DFT results

Q: What does PBEsol give for MoRh [P4/mmm]?
A: The computed electronic band gap is 0.00 eV.
Experimentally, MoRh (phase not stated) has a band gap of 0 eV (a metal, no gap).

Task: estimate the r2SCAN result for Pb4GeS2Se3 [R-3m] (-0.5% biaxial strain in the (11-20) plane).
Answer: computed electronic band gap 0.47 eV

Task: estimate the PBEsol result for Ni6SiGe [P4/mmm] (-1% uniaxial strain along [100]).
Answer: computed electronic band gap 0.00 eV

Task: estimate the mBEEF result for chromium hexafluoride [R-3] (+1.5% biaxial strain in the (11-20) plane).
Answer: computed electronic band gap 1.92 eV

Task: estimate the r2SCAN result for La4Y4SnGe3C2 [Amm2].
Answer: computed electronic band gap 0.00 eV

Q: What does B3PW91 give for YScCu2O4 [P-3m1] (-2.4% biaxial strain in the (0001) plane)?
A: The computed electronic band gap is 4.16 eV.

Q: What does PBEsol give for Ni3N2 [R-3c]?
A: The computed electronic band gap is 0.00 eV.

Task: estimate the M06-SX result for Ba2Na4Sn2SeS5Te2 [Cm].
Answer: computed electronic band gap 3.21 eV

Q: What does HSE06 give for V4W [I4/m]?
A: The computed electronic band gap is 0.00 eV.

Q: What does DD-RSH-CAM+SOC give for lutetium pyrosilicate [C2/m]?
A: The computed electronic band gap is 8.68 eV.
As measured, it has an optical gap of 7.15 eV (10 K, exciton peak in synchrotron VUV luminescence excitation).

Task: estimate the WC result for Sc4Co2Cu [R-3m].
Answer: computed electronic band gap 0.00 eV

Q: What does LDA give for GaMnIr2 [P4/mmm] (spins up-up-down)?
A: The computed electronic band gap is 0.00 eV.

Task: estimate the SOGGA result for PtCo3Ga4 [R3] (spins alternating (0001) planes).
Answer: computed electronic band gap 0.00 eV

Q: What does MS-PBEl give for Ta2Ti3Si4 [P21/c] (on the lattice of Zr2Ti3Si4)?
A: The computed electronic band gap is 0.00 eV.

Q: What does LC-ωPBE give for LiNiO6I [P312]?
A: The computed electronic band gap is 8.35 eV.

Task: estimate the PBEsol result for Ru6Cu2IrCo6 [Cm] (+0.8% uniaxial strain along [001]) (remark: not the ground state).
Answer: computed electronic band gap 0.00 eV